[HISS] Hf2NbSb in P4/mmm, no. 123 (remark: without LO-TO splitting): highest phonon wavenumber at q = 0 (without LO–TO splitting) = 213 cm-1
[hybrid DFT (HSE06)] V2CuGa in P4/mmm (remark: without LO-TO splitting): highest phonon wavenumber at q = 0 (without LO–TO splitting) = 298 cm-1
[SevenNet-0 (machine-learned potential)] Ca4Cd4SiGe3 in I4mm, no. 107 (remark: without LO-TO splitting): highest phonon wavenumber at q = 0 (without LO–TO splitting) = 210 cm-1
[DFT (r2SCAN)] Cu3Ni3Sn2 in Fmmm, no. 69, (100) in-plane biaxial strain of +1.5% (remark: without LO-TO splitting): highest phonon wavenumber at q = 0 (without LO–TO splitting) = 246 cm-1
[DFT (PBEsol)] BeO in I4/m, no. 87 (remark: without LO-TO splitting): highest phonon wavenumber at q = 0 (without LO–TO splitting) = 1041 cm-1; vs observed: BeO (bromellite, P63mc): highest zone-centre phonon 1097 cm⁻¹ (Raman)
[DFT (PBEsol)] WAlO4 in C2/m, no. 12, (001) in-plane biaxial strain of -1% (remark: without LO-TO splitting): highest phonon wavenumber at q = 0 (without LO–TO splitting) = 883 cm-1
[DFT (r2SCAN)] HgGa2S2Se2 in C2 (remark: without LO-TO splitting): highest phonon wavenumber at q = 0 (without LO–TO splitting) = 346 cm-1
[DFT (r2SCAN)] CoZn5 in R32, no. 155 (remark: without LO-TO splitting): highest phonon wavenumber at q = 0 (without LO–TO splitting) = 239 cm-1
[PET-OMat-S (machine-learned potential)] CaRu2GeAs in I4mm, no. 107 (remark: without LO-TO splitting): highest phonon wavenumber at q = 0 (without LO–TO splitting) = 276 cm-1
[PET-MAD-S 1.6 (machine-learned potential)] stannite Cu2CdSnSe4 in I-42m, +1.5% uniaxial strain along [001] (remark: without LO-TO splitting): highest phonon wavenumber at q = 0 (without LO–TO splitting) = 216 cm-1
[DFT (r2SCAN)] SnCoGe in F-43m, no. 216 (remark: without LO-TO splitting): highest phonon wavenumber at q = 0 (without LO–TO splitting) = 205 cm-1
[DFT (r2SCAN)] orthorhombic tridymite (SiO2) in C222_1, no. 20, -0.8% strain applied along the [100] axis (remark: without LO-TO splitting): highest phonon wavenumber at q = 0 (without LO–TO splitting) = 1258 cm-1; vs observed: unstrained SiO2 (rutile (stishovite), P42/mnm): highest zone-centre phonon 967 cm⁻¹ (Raman scattering)
[PET-MAD-S 1.6 (machine-learned potential)] Pb4SnS4Se in R-3m, no. 166, (0001) in-plane biaxial strain of +1% (remark: without LO-TO splitting): highest phonon wavenumber at q = 0 (without LO–TO splitting) = 247 cm-1
[DFT (PBEsol)] awaruite (Ni3Fe), (001) plane strained biaxially by +2.4%, remaining dimensions unchanged (remark: without LO-TO splitting): highest phonon wavenumber at q = 0 (without LO–TO splitting) = 262 cm-1
[DFT (r2SCAN)] ReFePd in P3m1, no. 156, in the ReFeNi lattice (remark: without LO-TO splitting): highest phonon wavenumber at q = 0 (without LO–TO splitting) = 329 cm-1
[DFT (r2SCAN)] Ca2La4Hf2ON in I4/mmm, no. 139 (remark: without LO-TO splitting): highest phonon wavenumber at q = 0 (without LO–TO splitting) = 408 cm-1
[DFT (r2SCAN)] Sc4GeSe2Te in P2/m, no. 10 (remark: without LO-TO splitting): highest phonon wavenumber at q = 0 (without LO–TO splitting) = 252 cm-1
[DFT (r2SCAN)] Fr2MoAgCl6 in Fm-3m, no. 225 (remark: without LO-TO splitting): highest phonon wavenumber at q = 0 (without LO–TO splitting) = 297 cm-1
[hybrid DFT (HSE06)] inverse perovskite La3InO, uniaxial [110] strain of +2.25%, laterally clamped (remark: without LO-TO splitting): highest phonon wavenumber at q = 0 (without LO–TO splitting) = 331 cm-1
[hybrid DFT (HSE06)] Ti2TaVGe2 in P-4m2, no. 115, in the Ti2ZrVGe2 lattice (remark: without LO-TO splitting): highest phonon wavenumber at q = 0 (without LO–TO splitting) = 298 cm-1
[HISS] RhAg4 in I4/m, no. 87 (remark: without LO-TO splitting): highest phonon wavenumber at q = 0 (without LO–TO splitting) = 168 cm-1
[hybrid DFT (HSE06)] Cu2ZnSiS2Te2 in C2, no. 5, (001) in-plane biaxial strain of +1.5% (remark: without LO-TO splitting): highest phonon wavenumber at q = 0 (without LO–TO splitting) = 470 cm-1
[DFT (PBEsol)] CsBe4P3 in P4/mmm, no. 123, +1% strain applied along the [100] axis (remark: without LO-TO splitting): highest phonon wavenumber at q = 0 (without LO–TO splitting) = 605 cm-1
[rVV10] ordered Ga0.5Al0.5S in P-6m2, no. 187 (remark: without LO-TO splitting): highest phonon wavenumber at q = 0 (without LO–TO splitting) = 477 cm-1
[MACE-MPA-0 (machine-learned potential)] CdZnGe2Bi4 in I-4, no. 82, (001) plane strained biaxially by -4.5%, remaining dimensions unchanged (remark: without LO-TO splitting): highest phonon wavenumber at q = 0 (without LO–TO splitting) = 197 cm-1
[DFT (r2SCAN)] La2Ag4ZnIn3 in Amm2, no. 38 (remark: without LO-TO splitting): highest phonon wavenumber at q = 0 (without LO–TO splitting) = 218 cm-1
[BEEF-vdW] Sr2CaPbTe4 in P2/m, no. 10, uniaxial [001] strain of +1.5%, laterally clamped (remark: without LO-TO splitting): highest phonon wavenumber at q = 0 (without LO–TO splitting) = 164 cm-1
[DFT (PBEsol)] Ta2NiPdAl2 in C2/m, no. 12 (remark: without LO-TO splitting): highest phonon wavenumber at q = 0 (without LO–TO splitting) = 512 cm-1
[DFT (r2SCAN)] HgGe2ZnTe4 in C2/m, no. 12 (remark: without LO-TO splitting): highest phonon wavenumber at q = 0 (without LO–TO splitting) = 155 cm-1
[rVV10] ClI in P2_1/c, no. 14 (remark: without LO-TO splitting): highest phonon wavenumber at q = 0 (without LO–TO splitting) = 276 cm-1
[PET-OMat-S (machine-learned potential)] CdPbP2 in I-42d (remark: without LO-TO splitting): highest phonon wavenumber at q = 0 (without LO–TO splitting) = 289 cm-1
[r2SCAN+D3(BJ)] 1T-NbTe2, uniaxial [1-100] strain of -1.5%, laterally clamped (remark: without LO-TO splitting): highest phonon wavenumber at q = 0 (without LO–TO splitting) = 268 cm-1; vs observed: unstrained NbTe2 (monoclinic distorted 1T, C2/m): highest zone-centre phonon 254.1 cm⁻¹ (Raman spectroscopy)